Simulation summary

compound; space group; system; method; atomic volume [Å^3/atom]; observed
scandium niobium boride (Sc₂NbB₆); #191; -; DFT-r2SCAN; 9.6; -
Ba4As2HBr; R-3m; -; PET-OMAD-S (machine-learned potential); 34.3; -
Rb3K3OSe2; Fmm2; -; BEEF-vdW; 34.0; -
tungsten hydride (WH); #194; -; HISS+SOC; 8.6; -
gold indium telluride (AuInTe₂); #1; +1.6% equibiaxial strain in (001); DFT-r2SCAN; 33.2; -
GeSi₃; #122; under uniaxial strain of +3% in the [100] direction; DFT-HSE06; 21.0; -
monoclinic AlGaO₃; -; -; DFT-PBEsol; 10.1; -
TiMoSi2; Pmn21; -; rSCAN; 14.4; -
lead gallium aluminum selenide (PbGaAlSe₄); #125; -; r2SCAN+rVV10; 26.0; -
Sr₂Pb intermetallic; #225; -; PET-OMat-S (machine-learned potential); 44.3; Sr2Pb (Pnma): volume 38.47 Å³/atom (diffraction)
HfAl₃ intermetallic; #221; under 12 GPa; HISS; 15.3; -
LiInS2; P3m1; -; DFT-HSE06; 20.4; LiInS2 (Pna21): volume 22.43 Å³/atom (diffraction)